{"compound": "GeSb2SeTe3", "system": "sheet", "method": "DFT-LDA", "remark": "doubtful", "electron affinity χ [eV]": 4.98}
{"compound": "hafnium germanate", "space_group": "Cmmm, No. 65", "method": "GW (G₀W₀@PBEsol)", "computed smallest valence-to-conduction band gap at the same k-point [eV]": 3.368}
{"compound": "MgN₂", "space_group": "I4/mmm, No. 139", "method": "DFT-LDA", "remark": "without LO-TO splitting", "highest-frequency Γ mode without LO–TO splitting [cm-1]": 1497}
{"compound": "β-copper pyrophosphate", "system": "with the lattice vectors of Mn₂P₂O₇", "method": "DFT (PBE)", "total magnetic moment per atom [μB per atom]": 0.18}
{"compound": "TiSi5N8", "space_group": "I-4", "method": "B3LYP", "computed energy gap [eV]": 4.56}
{"compound": "MgH₂MoO₅", "space_group": "P1̄, No. 2", "method": "DFT (PBE)", "longest Mg bond length in the first coordination shell [angstrom]": 2.175}
{"compound": "Ruddlesden-Popper Sr2ZrO4", "space_group": "I4/mmm", "system": "+1% uniaxial strain along [110]", "method": "SevenNet-l3i5 (machine-learned potential)", "total energy per atom referenced to zero strain [meV/atom]": 0.707, "applied uniaxial stress (σ > 0 for tension) [GPa]": 1.419}
{"compound": "ordered Al₀.₂₅In₀.₇₅", "space_group": "Pm3̄m, No. 221", "method": "MACE-MPA-0 (machine-learned potential)", "frequency of the lowest Γ-point optical mode (negative values denote imaginary frequencies) [cm-1]": 56.42}
{"compound": "SnGe3Si2N8", "space_group": "Pm", "system": "+3.6% biaxial strain in the (001) plane", "method": "r2SCAN meta-GGA", "a-axis length [angstrom]": 8.223, "b-axis length [angstrom]": 3.188, "unit-cell edge length c [angstrom]": 7.951, "ρ_calc [g/cm³]": 4.690, "relative change in the (001) interplanar spacing [%]": -3.127}
{"compound": "WMoSi2C4", "space_group": "P3m1", "system": "P3m1 order with 10% unlike pairs", "method": "AM05", "density of states N(E) averaged over approximately EF ± 0.4 eV [states/eV per atom]": 0.371}
{"compound": "VO", "space_group": "R-3m", "method": "WC", "total magnetic moment per atom [μB per atom]": 0.00}
{"compound": "FeCoB₂", "space_group": "Amm2, No. 38", "method": "PET-OMat-S (machine-learned potential)", "formation enthalpy [eV/atom]": -0.36}
{"compound": "zircon-type hafnium silicate", "system": "under uniaxial strain of +3.6% in the [100] direction, other dimensions fixed", "measured": "unstrained HfSiO4 (I41/amd): highest zone-centre phonon = 1022 cm⁻¹ (powder, Raman spectroscopy)", "method": "DFT (PBE)", "remark": "without LO-TO splitting", "highest-frequency Γ mode without LO–TO splitting [cm-1]": 948}
{"compound": "hcp strontium", "measured": "Sr (fcc, Fm-3m): bulk modulus = 12 GPa", "method": "DFT (PBEsol)", "bulk modulus B0 [GPa]": 12}
{"compound": "tungsten triselenide", "space_group": "P6/mmm, No. 191", "method": "PET-OMAD-S (machine-learned potential)", "polycrystalline shear modulus in the Voigt-Reuss-Hill approximation [GPa]": 27.47, "Young's modulus (Voigt–Reuss–Hill average) [GPa]": 71.97, "elastic tensor component C11 [GPa]": 124.5, "elastic tensor component C12 [GPa]": 34.36, "elastic tensor component C13 [GPa]": 20.97, "elastic tensor component C33 [GPa]": 168.7}
{"compound": "LiDy4ReCd2", "space_group": "R-3m", "method": "SevenNet-l3i5 (machine-learned potential)", "elastic tensor component C44 [GPa]": 10.59}